DFT results

BEEF-vdW run on monoclinic CaGa₂Pt₄Sr₃ (space group #5) finished: volume = 24.1 Å3/atom
mBEEF run on orthorhombic NbW₃ (space group #71), P = 8 GPa finished: volume = 15.4 Å3/atom
PET-OMat-S (machine-learned potential) run on monoclinic Ga₂Ge₃InLa₃Y₃ (space group #5) finished: volume = 26.4 Å3/atom
PET-OMat-S (machine-learned potential) run on In3AlSbAs3 (space group Pmm2), at 2 GPa finished: volume = 28.6 Å3/atom
PET-OMAD-S (machine-learned potential) run on monoclinic AlIn₃N₂PSb (space group #8) finished: volume = 20.5 Å3/atom
PBEsol run on orthorhombic C₆PbSi₅ (space group #21) finished: volume = 11.4 Å3/atom
SCAN+rVV10 run on trigonal AlGaIn₄N₆ (space group #156) finished: volume = 13.9 Å3/atom
PET-OMat-S (machine-learned potential) run on cubic Co₄GaY (space group #216), uniaxially strained by -2% along [001] finished: volume = 13.8 Å3/atom
PBEsol run on hexagonal CaTe (space group #194) finished: volume = 31.5 Å3/atom; vs lab value: CaTe (Fm-3m): volume 31.93 Å³/atom (diffraction)
PBEsol run on tetragonal AgRuTiY (space group #99) finished: volume = 18.1 Å3/atom
r2SCAN+rVV10 run on tetragonal CsMnNaTe₂ (space group #119) finished: volume = 34.8 Å3/atom
r2SCAN+rVV10 run on hexagonal CaClHS (space group #186) finished: volume = 22.8 Å3/atom
PBEsol run on trigonal BaHInSn (space group #156) finished: volume = 25.5 Å3/atom
AM05 run on tetragonal AgCuHgS₄Sn (space group #82) finished: volume = 22.5 Å3/atom
r2SCAN run on trigonal Ge₂TaTi₃ (space group #164) finished: volume = 15.8 Å3/atom
r2SCAN run on tetragonal IrW (space group #123) finished: volume = 14.9 Å3/atom; vs lab value: IrW (Pmma): volume 14.78 Å³/atom (diffraction)
PET-MAD-S 1.6 (machine-learned potential) run on Cs2ThBr5I (space group I4mm) finished: volume = 41.3 Å3/atom
r2SCAN+rVV10 run on GaAl5Sb6 (space group P-4m2) finished: volume = 29.2 Å3/atom
HISS+SOC run on Ga3AlAsSbP2 (space group Pmm2) finished: volume = 22.6 Å3/atom
r2SCAN run on tetragonal IrRu₂W (space group #123) finished: volume = 14.2 Å3/atom
PBEsol run on La2AgGa3 (space group P3m1) finished: volume = 23.0 Å3/atom
r2SCAN+rVV10 run on InNbO4 (space group I41md) finished: volume = 12.3 Å3/atom; vs lab value: InNbO4 (P2/c): volume 11.96 Å³/atom (diffraction)
PBEsol run on tetragonal AlSnTi₆ (space group #123) finished: volume = 16.7 Å3/atom
r2SCAN run on monoclinic Al₂P (space group #12) finished: volume = 16.8 Å3/atom
GAM run on ScCoIr2B2 (space group Cccm), -1% biaxial strain in the (010) plane finished: volume = 11.8 Å3/atom
r2SCAN run on monoclinic AlIn₃S₂Si₂ (space group #5) finished: volume = 25.7 Å3/atom
PBEsol run on rhombohedral Al₃O₆Y (space group #146), uniaxially strained by +0.75% along [0001] finished: volume = 9.7 Å3/atom
PET-OMat-S (machine-learned potential) run on InGa3Al2As6 (space group P3m1) finished: volume = 24.6 Å3/atom
r2SCAN run on Zn2Sn2Bi2PAs (space group P1) finished: volume = 28.7 Å3/atom
PBEsol run on orthorhombic Al₂Na₂Po₃Te (space group #42) finished: volume = 29.7 Å3/atom
MACE-MPA-0 (machine-learned potential) run on trigonal AgAuCuIn₂ (space group #156) finished: volume = 20.4 Å3/atom
HSE06 run on monoclinic CaF₅Zn (space group #15) finished: volume = 14.6 Å3/atom